First-principles data

Compound & Space group & System & measured & Method & Remark & Result \\
\hline
CaB2C2 & I4/mcm & (100) face, 5.3 Å thick layer & - & r2SCAN & - & EA 2.83 eV \\
Y12SiGeTe6Se4 & C2/m & - & - & PET-MAD-S 1.6 (machine-learned potential) & - & compression modulus 61 GPa \\
diindium pentatelluride(II) & - & freestanding sheet, number of layers: 2 & - & rVV10 & - & E_vac − E_VBM 5.11 eV \\
SnAgPd4 & - & film with its surfaces parallel to the (100) planes, approximately 8 Å thick, indexed in the unit cell of the ordered structure & - & PBEsol & - & calculated band gap 0.00 eV \\
FeTi3 & Pm-3n & - & - & MACE-MPA-0 (machine-learned potential) & - & compression modulus 130 GPa \\
FeNaFr2Cl6 & Fm-3m & neutral interstitial Fe, calculated in a cell of 30 atoms & - & PBEsol & doubtful: the cell isn't fully relaxed & M_tot per cell 17 Bohr magnetons; maximum local spin moment 3.746 Bohr magnetons \\
Cr2W2CN3 & P-6m2 & Si atom occupying a C lattice site, 1 in every 4 substituted & - & optB86b-vdW & doubtful: it includes the strain energy of another functional's geometry & substitution energy 1.38 eV \\
Ga4V & Im-3m & - & - & PBEsol & - & net spin moment 0.09 μ_B/atom \\
Ni9Hf2Ca & R-3m & neutral Hf monovacancy, calculated in a cell of 36 atoms & - & HSE06 & - & average DOS within approximately ±0.4 eV of the Fermi level 0.369 states/eV per atom; spin polarization P close to the Fermi level -16.52 %; M_tot per cell 9.387 Bohr magnetons; maximum local spin moment 0.879 Bohr magnetons \\
SrGeSe3 & C2/m & neutral antisite Ge on the Sr sublattice, calculated in a cell of 30 atoms & - & LDA & - & calculated largest energy gap near the Fermi level 0.828 eV; calculated E_gap (HOMO-LUMO) 0.828 eV \\
In2ScN3 & P-3m1 & (10-10) face, 11.3 Å thick layer & - & r2SCAN+D3(BJ)-ATM & - & surface energy σ 2.98 J/m^2 \\
GaAu2BaSi & P4/nmm & (100) face, 9.1 Å thick layer & - & PBEsol & doubtful & average DOS within approximately ±0.2 eV of the Fermi level 0.509 states/eV per atom \\
Nb4AgSnC2 & P-6m2 & neutral Sn interstitial, 32-atom cell & - & HSE12s & - & average DOS within approximately ±0.4 eV of the Fermi level 0.362 states/eV per atom \\
NiPt3Se8 & R-3m & Co atom occupying a Pt lattice site, 1 in every 12 substituted & - & rVV10 & - & average DOS within approximately ±0.4 eV of the Fermi level 0.323 states/eV per atom \\
MoLa2O6 & P2_1/c & Nb atom occupying a Mo lattice site, 1 in every 4 substituted & - & r2SCAN & - & M_tot per cell 1 Bohr magnetons; maximum local spin moment 0.259 Bohr magnetons \\
MoTa2 & P4/mmm & - & - & MACE-MPA-0 (machine-learned potential) & - & cell volume per atom 17.4 Å³ per atom \\
MoTi3C4 & I4/mmm & - & - & PET-OMat-S (machine-learned potential) & - & compression modulus 276 GPa \\
ZrCoZn & P31m & Ru substituting for Co (9-fold site), 1 in 9 & - & r2SCAN+rVV10 & - & average DOS within approximately ±0.4 eV of the Fermi level 0.811 states/eV per atom \\
Ga3Ir2Sc3 & P31m & Hf atom occupying a Sc lattice site, 1 in every 9 substituted & - & PBEsol & - & average DOS within approximately ±0.4 eV of the Fermi level 0.578 states/eV per atom \\
Cu2HfP2 & C2/m & - & - & PET-OMat-S (machine-learned potential) & - & cell volume per atom 15.4 Å³ per atom \\
CaIrO3 (calcium iridate) & P6_322 & Sb atom occupying an Ir lattice site, 1 in every 6 substituted & - & r2SCAN+rVV10 & - & substitution energy -2.06 eV \\
TiNiSi-type SnPdLa & - & - & a = 7.638, b = 4.735, c = 7.994 Å (single crystal, single-crystal X-ray diffraction, on the paper's own axes) & r2SCAN & - & crystal density 8.198 g/cm^3; average nearest-neighbor distance 2.897 Å; unit cell dimension a 7.704 Å; b lattice parameter 4.782 Å; unit-cell edge length c 8.006 Å; mean separation ⟨d⟩ between tin and its 4 closest neighbors 2.813 Å \\
AlPt6Zr & P4/mmm & neutral Pt monovacancy (next to 4 Al and 8 Pt), calculated in a cell of 32 atoms & - & PBEsol & - & average DOS within approximately ±0.4 eV of the Fermi level 0.426 states/eV per atom \\
CdIn2Se4 & I-42m & neutral In-on-Cd antisite, 28-atom cell & - & r2SCAN & - & mean radial shift ⟨Δr⟩ of the defect's first neighbours (negative if inward) -0.023 Å; largest host-atom relaxation distance 0.040 Å \\